First-principles data

Ag₂PbO₂ (C2/c, monoclinic) by r2SCAN meta-GGA => computed band gap 1.58 eV
Zn₃Te₂Se (Cc, monoclinic) by r2SCAN+rVV10 => computed band gap 1.72 eV
Y3AlS6 (Cmc21) by r2SCAN meta-GGA => computed band gap 2.64 eV
CsGdCdTe₃ (Cmcm, orthorhombic) by r2SCAN+rVV10 => computed band gap 1.82 eV
ZrSe₂ (P6₃mc, hexagonal) by r2SCAN+rVV10 => computed band gap 0.75 eV [experiment: ZrSe2 (P-3m1): band gap 1.18 eV]
TiGeTe₆ (C2/m, monoclinic) by r2SCAN+rVV10 => computed band gap 0.38 eV
AgMnO₄ (P2₁/c, monoclinic) by r2SCAN meta-GGA => computed band gap 0.73 eV
MnGeF₄ (Pmn2₁, orthorhombic) by r2SCAN+U => computed band gap 4.19 eV
ScInO₃ (Pnma, orthorhombic) by r2SCAN meta-GGA => computed band gap 3.58 eV
fluorite-type LuH2 (Fm-3m) by r2SCAN meta-GGA => computed band gap 0.00 eV [experiment: band gap 0 eV (a metal, no gap)]
BiGeTe₃ (C2/m, monoclinic) by r2SCAN+rVV10 => computed band gap 0.00 eV
AgHfO(AsO4) (C2/c) by r2SCAN meta-GGA => computed band gap 2.48 eV
Dy₂FeC₄ (Ibam, orthorhombic) by r2SCAN meta-GGA (remark: 4f levels left out) => computed band gap 0.00 eV
BiSnBS₄ (P2₁, monoclinic) by r2SCAN+rVV10 => computed band gap 1.66 eV
NaIO₂F₂ (Cmcm, orthorhombic) by r2SCAN meta-GGA => computed band gap 4.98 eV
Fe₂Al₄Si₅O₁₈ (Cccm, orthorhombic) by r2SCAN+U => computed band gap 3.45 eV
LaCu₇O₁₂ (Im3̄, cubic) by r2SCAN meta-GGA => computed band gap 0.38 eV
MnInO3 (P63cm) by r2SCAN+U => computed band gap 1.18 eV
Sr₂NH (R3̄m, rhombohedral) by r2SCAN meta-GGA => computed band gap 2.11 eV
SnGe₃ (P4̄m2, tetragonal) by r2SCAN meta-GGA => computed band gap 0.00 eV
thiospinel CuIr2S4 (Fd-3m) by r2SCAN meta-GGA => computed band gap 0.00 eV [experiment: CuIr2S4 (triclinic charge-ordered low-temperature phase, P-1): band gap 0.15 eV (single crystal, infrared reflectance)]
NiAs-type AlAs (P6₃/mmc, hexagonal) by r2SCAN meta-GGA => computed band gap 0.00 eV [experiment: AlAs (F-43m): band gap 2.16 eV (298 K)]
Ti₃Se (Cmcm, orthorhombic) by r2SCAN meta-GGA => computed band gap 0.00 eV
La₃Ta₂N₅Se₂ (I4/mmm, tetragonal) by r2SCAN meta-GGA => computed band gap 0.48 eV